Computed values

Task: estimate the r2SCAN result for α-PbO2-type GeO₂ (+1.5% shear strain between [010] and [100]).
Answer: calculated Eg^dir 2.809 eV
When unstrained GeO2 (rutile, P42/mnm) is measured, the band gap is 4.6 eV (single crystal, spectroscopic ellipsometry).

Task: estimate the TASK result for Mg₂ZnN₂ (space group #139) (-2.4% biaxial strain in the (100) plane).
Answer: calculated Eg^dir 0.826 eV

Q: What does GLLB-SC give for TeS₂ (space group #166)?
A: The calculated Eg^dir is 1.188 eV.

Task: estimate the M06-SX result for PtTeO₄ (space group #82).
Answer: calculated Eg^dir 2.379 eV

Q: What does N12 give for Pb₃Sn₃S₄Se₂ (space group #156)?
A: The calculated Eg^dir is 0.277 eV.

Task: estimate the HSE06 result for Ba2Zn2Sb2O (space group P63/mmc) (on the lattice of Sr2Zn2Sb2O).
Answer: calculated Eg^dir 1.571 eV

Q: What does r2SCAN give for Li₂InAlSe₂S₂ (space group #5)?
A: The calculated Eg^dir is 2.449 eV.

Q: What does LDA give for RbAuF₆ (space group #166) (on the lattice of CsAuF6)?
A: The calculated Eg^dir is 1.860 eV.

Q: What does GLLB-SC give for Na₂AgTlBr₃Cl₃ (space group #1) (remark: doubtful: the cell may not be fully relaxed)?
A: The calculated Eg^dir is 1.501 eV.

Q: What does HSE06 give for CsRbK₂OI₂ (space group #107)?
A: The calculated Eg^dir is 2.484 eV and the hole eff. mass (directional harmonic avg.) is 2.066 m0.

Q: What does PBEsol+D3 give for RbAlAsH (space group #156)?
A: The calculated Eg^dir is 1.978 eV.

Q: What does WC give for GaAl₂As₃ (space group #156) (+1% biaxial strain in the (10-10) plane)?
A: The calculated Eg^dir is 0.932 eV.

Task: estimate the PBEsol+D3 result for Ga8TeSe7 (space group P3m1) (+0.75% uniaxial strain along [11-20]).
Answer: calculated Eg^dir 0.572 eV

Q: What does DD-r2SCANH give for Na2SrPbBr6 (space group R3)?
A: The calculated Eg^dir is 6.195 eV.

Q: What does HSE06 give for PbSi₉ (space group #44) (remark: doubtful)?
A: The calculated Eg^dir is 0.496 eV.

Task: estimate the rSCAN result for Rb4ClBr3 (space group Pm-3m).
Answer: calculated Eg^dir 4.891 eV

Q: What does HSE03 give for Tl₃AsSe₃ (space group #160)?
A: The calculated Eg^dir is 1.281 eV.
In the lab, Tl3AsSe3 (R3m) shows a band gap of 1.3 eV.

Task: estimate the HISS result for Rb₂LuScS₄ (space group #164).
Answer: calculated Eg^dir 4.307 eV

Task: estimate the r2SCAN0 result for CaRuO₄ (space group #88) (-0.5% biaxial strain in the (001) plane).
Answer: calculated Eg^dir 3.399 eV and maximum local spin moment 1.190 Bohr magnetons

Q: What does DD-r2SCANH+SOC give for CsCdTlF4 (space group I4mm) (on the lattice of CsMgTlF4)?
A: The calculated Eg^dir is 6.484 eV.

Q: What does B1WC give for CdHgZn₂Te₄ (space group #160)?
A: The calculated Eg^dir is 1.014 eV.

Task: estimate the B3LYP result for Bi₄Al₃GaO₁₂ (space group #2) (on the lattice of Y4Al3GaO12).
Answer: calculated Eg^dir 4.469 eV

Task: estimate the HSEsol result for Cu₂ZnSnS₃Se (space group #1).
Answer: calculated Eg^dir 1.274 eV

Q: What does RS-DDH give for KLiGeF6 (space group P312)?
A: The calculated Eg^dir is 12.66 eV.